We ran r2SCAN on monoclinic MoPbSrO5 (C2/m, no. 12) and found that its E_form is -2.31 eV/atom. When trigonal Lu2O2Se (P-3m1, no. 164) is calculated with r2SCAN, the average volume per atom is 16.3 Å3/atom. We ran HSE06 on CuMnF4 (C2/m) and found that its E_form is -2.39 eV/atom. We ran r2SCAN+U on rhombohedral Na2MnC2O6 (R-3m, no. 166) and found that its magnetic moment is 0.00 Bohr magnetons per atom. When monoclinic TcFe2MnO6 (Pc, no. 7) is calculated with r2SCAN+U, the E_form is -1.78 eV/atom. We ran HSE06, on r2SCAN's cells on orthorhombic ZrCuTlSe3 (Cmcm, no. 63) and found that its pressure derivative of the HSE06 energy gap is -5.7 meV per GPa. We ran HSE06 on monoclinic Li4NaF5 (C2/m, no. 12) and found that its magnetic moment is 0.00 Bohr magnetons per atom. We ran r2SCAN on tetragonal GaInTl2Te4 (I-42m, no. 121) and found that its mass density is 6.94 g/cm^3, its decomposition energy (negative if stable) is 2 meV per atom and its cohesive energy of the solid is 2.78 eV/atom. We ran PBEsol on Y6Co2B (Immm) and found that its magnetic moment is 0.00 Bohr magnetons per atom. When tetragonal Ga8CuZr2 (P4/mmm, no. 123) is calculated with r2SCAN, the magnetic moment is 0.00 Bohr magnetons per atom. When orthorhombic Pd2Ir3Si3 (Pbam, no. 55) is calculated with PBE, the magnetic moment is 0.00 Bohr magnetons per atom. We ran r2SCAN on rhombohedral KNbB2O6 (R-3, no. 148) and found that its average volume per atom is 12.5 Å3/atom. Measurements on TaTlS3 (Pnma) find a band gap of 0.78 eV (chain structure of edge-sharing double octahedra, powder, optical measurement). When orthorhombic TaTlS3 (Pnma, no. 62) is calculated with r2SCAN+rVV10, the calculated direct band gap is 0.57 eV. When tetragonal VBO4 (I-4, no. 82) is calculated with PBEsol, the calculated direct band gap is 2.99 eV. When rhombohedral SnBi2Se4 (R-3m, no. 166) is calculated with r2SCAN+rVV10, the mass density is 7.11 g/cm^3, the decomposition energy (negative if stable) is 10 meV per atom and the cohesive energy of the solid is 3.21 eV/atom. We ran r2SCAN on hexagonal GaPtZr (P-62c, no. 190) and found that its magnetic moment is 0.00 Bohr magnetons per atom.